Computed values

- orthorhombic FePd6Cu5 (space group Cmmm, #65): r2SCAN + SOC orbital moments (spins along c, Fe) 0.057 μB, orbital moments (spins along a, Fe) 0.057 μB
- orthorhombic LaTa3O9 (space group Pnma, #62), Ta antisite on the La site, in the growth that favours it most: r2SCAN with HSE06 band edges (remark: further charges may be stable) formation energy with Fermi level in mid gap -0.24 eV
- Cs3TmBi2Se6 (space group C2/m): HSE06 (remark: 4f levels left out) calculated band gap with spin-orbit coupling 1.79 eV, calculated least direct gap with spin-orbit coupling 1.83 eV
- Zn2(BO3)(OH) (space group P21), at 300 K: r2SCAN four phonon percent of heat carrying phonons scattering 7, tunnelling percent of conductivity 4
- tetragonal Zn2SnSiP4 (space group I-4, #82): HSE06 + SOC undoped Seebeck coefficient (c, 900 K) 66 μV/K
- orthorhombic KEuMnO3 (space group Cmcm, #63): r2SCAN+U shifted to the HSE06 gap refractive index at 589 nm 0.77
- PuSb (space group P4/mmm): r2SCAN+rVV10 magnetic moment 2.88 μB per atom; vs measured: PuSb (Fm-3m): saturation moment per atom 0.335 μB (magnetization along the easy [100] axis)
- tetragonal Tl2HgSiS4 (space group I-42m, #121): r2SCAN+rVV10 field gradient's asymmetry (Tl) 0.56, field gradient Vzz (Hg) -18.2 ×10²¹ V/m², field gradient's asymmetry (Hg) 0.00, quadrupole coupling size (Hg) 170 MHz, highest NQR line (Hg) 85.1 MHz
- AgBi2IrO8 (space group Cmmm): r2SCAN field gradient Vzz (Ir) -12.9 ×10²¹ V/m², field gradient's asymmetry (Ir) 0.64, quadrupole coupling size (Ir) 254 MHz, highest NQR line (Ir) 136 MHz
- As2O5(100) (P2_12_12_1) contacted by TaAs(001) (I4_1md): r2SCAN+rVV10 with HSE06 band edges (remark: this method failed a lab check: a barrier's change between two metals on one substrate) electron barrier 0.13 eV
- BaHf2O5 (space group C2/m), Al on Hf's site, site 4i at 0.29 0 0.13, in the growth that favours it most: r2SCAN with HSE06 band edges formation energy with Fermi level in mid gap -0.33 eV
- Ba3Ir(CN)3 (space group P63/m), at 300 K: r2SCAN lattice thermal conductivity within one 100 nm grain (c) 2.3 W/(m K)